When Co1 O4 Pt2 Zn1 (P2/m, #10) (-2% biaxial strain in the (100) plane) is calculated with PET-MAD-S 1.6 (machine-learned potential), the mean atomic volume is 10.5 Å³/atom.

When wurtzite aluminum nitride (-1.6% biaxial strain in the (10-10) plane) is calculated with CHGNet 0.3.0+D3(BJ) (machine-learned potential), the mean atomic volume is 10.2 Å³/atom. As measured, unstrained AlN (P63mc) has a volume of 10.43 Å³/atom (diffraction).

When inverse perovskite Ba3PbO is calculated with rSCAN, the mean atomic volume is 33.5 Å³/atom. In the lab, it shows a volume of 32.54 Å³/atom (diffraction).

When cubic double perovskite Cs2CuBiBr6 is calculated with PBEsol, the mean atomic volume is 32.6 Å³/atom.

We ran optB88-vdW on cubic lanthanum titanium trioxide (Pm-3m, #221) (+2.4% biaxial strain in the (001) plane) and found that its mean atomic volume is 12.7 Å³/atom. When unstrained LaTiO3 (Pm-3m) is measured, the volume is 12.05 Å³/atom (diffraction).

We ran PBEsol on C3 Nb1 Ta5 (Cm, #8) (-1% biaxial strain in the (100) plane) and found that its mean atomic volume is 13.5 Å³/atom.

We ran AM05 on B2 TaRu (Pm-3m, #221) and found that its mean atomic volume is 15.4 Å³/atom. In the lab, it shows a volume of 16.19 Å³/atom (diffraction).

We ran MACE-MPA-0 (machine-learned potential) on Ti3NiSi4 (Pm) (-1.5% uniaxial strain along [001]) and found that its mean atomic volume is 13.9 Å³/atom.

We ran PET-OMat-S (machine-learned potential) on Mo2PtAg (Pmm2) (-3.6% uniaxial strain along [010]) and found that its mean atomic volume is 15.6 Å³/atom.

When orthorhombic dicobalt silicide (no spin) is calculated with PBE, the mean atomic volume is 10.6 Å³/atom. As measured, Co2Si (Pnma) has a volume of 10.89 Å³/atom (diffraction).

When RbCoPBr (Cc) is calculated with PBEsol, the mean atomic volume is 27.6 Å³/atom.

We ran PBE+D3(BJ) on paraguanajuatite (bismuth(III) selenide) and found that its mean atomic volume is 28.1 Å³/atom. As measured, Bi2Se3 (R-3m) has a volume of 28.38 Å³/atom (diffraction).

We ran PET-OMAD-S (machine-learned potential) on Hf1 Ni2 Si2 (I4/mmm, #139) (-2.4% biaxial strain in the (001) plane) and found that its mean atomic volume is 13.0 Å³/atom.

We ran r²SCAN+rVV10 on CuAu-I ordered InGaAs2 and found that its mean atomic volume is 25.2 Å³/atom.

We ran GFN1-xTB (tight binding) on C1 Ge8 Si7 (Cm, #8) (at 6 GPa) and found that its mean atomic volume is 20.1 Å³/atom.

We ran PET-OMAD-S+D3(BJ) (machine-learned potential) on Co4 Ge1 Si3 (R3, #146) and found that its mean atomic volume is 10.5 Å³/atom.

When Mn1 Nb1 Si1 (P-62m, #189) is calculated with PBEsol, the mean atomic volume is 13.4 Å³/atom. Experiment gives it a volume of 14.07 Å³/atom (diffraction).

We ran PW91 on BiSb (R3m) (+4.5% uniaxial strain along [0001]) and found that its mean atomic volume is 35.4 Å³/atom.

We ran PET-OMAD-S (machine-learned potential) on Na4IrO4 (I4/m) (at 10 GPa) and found that its mean atomic volume is 11.5 Å³/atom.

We ran PBEsol on cubic perovskite BaMoO3 (at 2 GPa) and found that its mean atomic volume is 12.8 Å³/atom.

When Ge1 Hf3 O8 (C2/m, #12) is calculated with PBE+rVV10L, the mean atomic volume is 11.9 Å³/atom.

When KTO (Pm-3m, #221) is calculated with PET-MAD-S 1.6 (machine-learned potential), the mean atomic volume is 12.7 Å³/atom. When it is measured, the volume is 12.69 Å³/atom (298 K, diffraction).

We ran r2SCAN on Co1 Ge2 Rh1 V2 (Pmn21, #31) and found that its mean atomic volume is 13.4 Å³/atom.

When CdZnSn2O6 (R3) (-0.75% biaxial strain in the (10-10) plane) is calculated with MACE-MPA-0+D3(BJ) (machine-learned potential), the mean atomic volume is 12.3 Å³/atom.

When S1 Se1 Zn2 (R3m, #160) is calculated with LDA, the mean atomic volume is 20.5 Å³/atom.

We ran PET-OMat-S (machine-learned potential) on EuGeN2 (P3m1) (-1% biaxial strain in the (0001) plane) and found that its mean atomic volume is 16.1 Å³/atom.

We ran PBE on cuprous aluminate (P4mm, #99) and found that its mean atomic volume is 10.9 Å³/atom. As measured, CuAlO2 (R-3m) has a volume of 10.04 Å³/atom (diffraction).

When La4 O12 Ti3 (R-3, #148) is calculated with MACE-MPA-0 (machine-learned potential), the mean atomic volume is 12.5 Å³/atom. Measurements on La4 O12 Ti3 (R-3) find a volume of 12.33 Å³/atom (diffraction).

When Cu1 Ti1 (R-3m, #166) is calculated with PET-MAD-S 1.6 (machine-learned potential), the mean atomic volume is 14.1 Å³/atom. In experiments on Cu1 Ti1 (P4/mmm), the volume is 14.08 Å³/atom (diffraction).

When Al2 Bi1 O6 Ru1 (R3, #146) is calculated with SevenNet-0 (machine-learned potential), the mean atomic volume is 10.5 Å³/atom.

We ran r2SCAN on C3 Si1 Ta4 (P63/mmc, #194) and found that its mean atomic volume is 12.4 Å³/atom.

We ran optB88-vdW on cubic double perovskite barium magnesium tungstate (-1.6% biaxial strain in the (001) plane) and found that its mean atomic volume is 13.4 Å³/atom. In the lab, unstrained Ba2MgWO6 (Fm-3m) shows a volume of 13.32 Å³/atom (diffraction).